First-principles data

r2SCAN+U predicts that CuAlF5 in C2/c has a site magnetic moment (max.) of 0.82 μ_B, a net magnetization of 0.00 T and an energy of the lowest non-ferromagnetic order relative to the ferromagnetic state of -1 meV per magnetic atom.
optB86b-vdW gives K2N in Fmmm, no. 69 (remark: the magnetic order is undecided) a site magnetic moment (max.) of 0.13 μ_B, a net magnetization of 0.04 T and an unsigned degree of spin polarisation at E_F of 10 %.
r2SCAN+U predicts that Cu2SiO4 in P42/mcm has a site magnetic moment (max.) of 0.68 μ_B, a net magnetization of 0.00 T and an energy of the lowest non-ferromagnetic order relative to the ferromagnetic state of -13 meV per magnetic atom.
r²SCAN gives W2Gd2O9 in P21/c, no. 14 (remark: the magnetic order is undecided) a site magnetic moment (max.) of 6.87 μ_B, a net magnetization of 0.00 T and an energy of the lowest non-ferromagnetic order relative to the ferromagnetic state of -1 meV per magnetic atom.
r²SCAN predicts that IrMgO3 in R-3, no. 148 has a site magnetic moment (max.) of 0.53 μ_B, a net magnetization of 0.22 T, an unsigned degree of spin polarisation at E_F of 100 % and an energy of the lowest non-ferromagnetic order relative to the ferromagnetic state of 7.8 meV per magnetic atom.
r²SCAN gives Fe5Lu9C9 in P21/m, no. 11 (remark: the magnetic order is undecided) a site magnetic moment (max.) of 1.95 μ_B, a net magnetization of 0.00 T and an unsigned degree of spin polarisation at E_F of 0.00 %.
HSE06+D3 gives RuOCl2 in Immm, no. 71 a site magnetic moment (max.) of 0.78 μ_B and a net magnetization of 0.00 T.
r²SCAN gives RhCoFe2 in P4/mmm, no. 123 a site magnetic moment (max.) of 3.26 μ_B, a net magnetization of 2.15 T, an unsigned degree of spin polarisation at E_F of 60 % and an energy of the lowest non-ferromagnetic order relative to the ferromagnetic state of 58 meV per magnetic atom.
r²SCAN gives WCrNi2O8 in P2, no. 3 a site magnetic moment (max.) of 1.54 μ_B, a net magnetization of 0.00 T and an energy of the lowest non-ferromagnetic order relative to the ferromagnetic state of -24 meV per magnetic atom.
r2SCAN+U gives Rh2CoO4 in Imma, no. 74 a site magnetic moment (max.) of 2.57 μ_B, a net magnetization of 0.00 T and an energy of the lowest non-ferromagnetic order relative to the ferromagnetic state of -6 meV per magnetic atom. When Rh2CoO4 (Fd-3m) is measured, the ordered moment is 3.11 μB (for Co, at 4 K, by neutron diffraction, on a powder).
r2SCAN+U gives La8Cu7O19 in C2/c a site magnetic moment (max.) of 0.63 μ_B, a net magnetization of 0.00 T and an energy of the lowest non-ferromagnetic order relative to the ferromagnetic state of -99 meV per magnetic atom.
r²SCAN predicts that CuAg2F8 in P21/c, no. 14 has a site magnetic moment (max.) of 0.92 μ_B, a net magnetization of 0.08 T and an energy of the lowest non-ferromagnetic order relative to the ferromagnetic state of 12 meV per magnetic atom.
r2SCAN+rVV10 gives Ca2InS3 in P-3m1 a site magnetic moment (max.) of 0.21 μ_B, a net magnetization of 0.00 T, an unsigned degree of spin polarisation at E_F of 0.00 % and an energy of the lowest non-ferromagnetic order relative to the ferromagnetic state of -5 meV per magnetic atom.
r²SCAN gives FeCa6N5 in R3c, no. 161 a site magnetic moment (max.) of 1.88 μ_B, a net magnetization of 0.17 T, an unsigned degree of spin polarisation at E_F of 100 % and an energy of the lowest non-ferromagnetic order relative to the ferromagnetic state of 18 meV per magnetic atom.
r2SCAN+U gives Mn4Sr7O15 in P21/c, no. 14 a site magnetic moment (max.) of 2.49 μ_B, a net magnetization of 0.00 T and an energy of the lowest non-ferromagnetic order relative to the ferromagnetic state of -25 meV per magnetic atom.
r²SCAN gives GaFe5 in Cmmm, no. 65 a site magnetic moment (max.) of 2.82 μ_B, a net magnetization of 2.11 T, an unsigned degree of spin polarisation at E_F of 34 % and an energy of the lowest non-ferromagnetic order relative to the ferromagnetic state of 82 meV per magnetic atom.